DFT results

Pt6AgAu5 intermetallic (I4mm, no. 107)
functional: GGA-PBEsol
V/N: 15.9 Å³ per atom

monoclinic hafnia, neutral vacancy on the oxygen sublattice (4-fold site), Hf-rich environment, 24 atoms per supercell
functional: r²SCAN
remark: doubtful: it includes the strain energy of another functional's geometry
formation energy E_f: 1.11 eV

AgW3 intermetallic (Fm-3m, no. 225)
functional: revPBE
density of states N(E) averaged over approximately E_F ± 0.4 eV: 1.023 states/eV per atom

ordered Sn0.5Ge0.25Si0.25(11-20) surface (P3m1, no. 156), slab thickness 6.4 Å, H-passivated
functional: DFT-LDA
remark: doubtful: it includes the strain energy of another functional's geometry
surface formation energy with respect to the bulk and H2 molecules: 0.058 J/m²

hexagonal iron germanide
functional: GGA-PBE
net magnetic moment μ: 0.68 μ_B/atom
observed: FeGe (cubic B20, P213): saturation moment per atom = 0.5 μB

HfGeTe4 (Cmc21), (110) surface, 7.7 Å film
functional: GGA-PBEsol
CBM depth below vacuum: 4.22 eV

tantalum tungsten selenide (TaWSe4) (Pmmn, no. 59)
functional: PBE+D3(BJ)
lattice parameter a: 3.351 Å
length of lattice vector b: 12.64 Å
c: 5.806 Å
density ρ: 9.189 g/cm^3
nearest-neighbor distance averaged over all atoms: 2.550 Å
average layer-to-layer distance: 6.323 Å
observed: W0.50Ta0.50Se2 (alloy, CdCl2 type, R-3m): density = 8.999 g/cm³ (powder, X-ray density)

tungsten hafnium sulfide (WHfS4) (Pmma, no. 51)
functional: r²SCAN
remark: doubtful: it includes the strain energy of another functional's geometry
E_f: -1.11 eV atom⁻¹

SnHf2SiO8 (Imm2), neutral Hf vacancy (site 2 of 2), 24-atom cell
functional: GGA-PBEsol
M_tot per cell: 3.943 Bohr magnetons
largest local spin magnetic moment μ_spin: 0.516 Bohr magnetons

CoNiAl2 intermetallic (P21, no. 4)
functional: MACE-MPA-0 (machine-learned potential)
V/N: 12.1 Å³ per atom

Li7Pb2 (Cmmm), Sb substituting for Pb (next to 13 Li and 1 Pb), 1 in 8
functional: PET-MAD-S 1.6 (machine-learned potential)
ΔE_sub: -1.27 eV

Pt10GaAlP2 (Pmmm)
functional: GGA-PBEsol
density of states N(E) averaged over approximately E_F ± 0.4 eV: 0.206 states/eV per atom

ordered Si0.5Ge0.5 (Cm, no. 8)
functional: HSE06@PBE
calculated width of the largest electronic gap close to E_F: 0.630 eV
calculated energy separation between the highest filled and lowest empty states: 0.630 eV
observed: Si0.5Ge0.5 (alloy, amorphous): optical gap = 1.45 eV (film, hydrogenated a-Si,Ge:H, about 50 at.% Ge, glow discharge, Tauc plot)

alpha-GeSe (Pnma), sheet, 3 layers
functional: GGA-PBE
CBM depth below vacuum: 3.51 eV
observed: GeSe (Pnma): electron affinity = 4.27 eV (ionisation energy less the band gap)

K2AgBi intermetallic (Cmcm, no. 63), neutral vacancy on the bismuth sublattice, 32-atom simulation cell, with respect to the elemental phases
functional: PBE+D3(BJ)
remark: doubtful: it includes the strain energy of another functional's geometry
formation energy E_f: 2.59 eV

ordered Na0.75Li0.25Ta0.5Nb0.5O3 (Cm, no. 8)
functional: GGA-PBE
mean nearest-neighbour (NN) distance of lithium for a coordination number of 4: 2.092 Å
mean nearest-neighbour (NN) distance of sodium for a coordination number of 4: 2.302 Å

Ge3STe2 (Cm), neutral H interstitial, 24-atom cell, from the pure elements
functional: GGA-PBEsol
formation energy E_f: 0.95 eV

ordered Hf0.5Zr0.5MoSi (Pmc21, no. 26), neutral vacancy on the hafnium sublattice, simulation box of 24 atoms
functional: r²SCAN
mean outward displacement of first-shell atoms from the defect site: -0.048 Å
largest host-atom relaxation distance: 0.134 Å

SnGeSeTe (Pm), neutral Ge-on-Sn antisite (next to 2 Se and 1 Te), 32-atom cell
functional: r2SCAN+rVV10
mean outward displacement of first-shell atoms from the defect site: -0.093 Å
largest host-atom relaxation distance: 0.114 Å

In2AlAs2Sb(100) surface (Imm2, no. 44), 6.4 Å thick film
functional: DFT-LDA
surface energy: 0.68 J/m²

yttrium cobalt boride (YCo2B2) (I4/mmm, no. 139), (101) slab, 10.0 Å thick film
functional: PET-OMat-S (machine-learned potential)
surface energy: 2.39 J/m²

strontium carbonate (Pnma, no. 62)
functional: revPBE
calculated E_g (direct): 4.919 eV

molybdenum monocarbide(110) surface (F-43m, no. 216), 8.2 Å thick film
functional: PET-MAD-S 1.6 (machine-learned potential)
surface energy: 1.83 J/m²

wurtzite mercuric sulfide(10-10) surface, 7.2 Å thick film
functional: r²SCAN
surface energy: 0.19 J/m²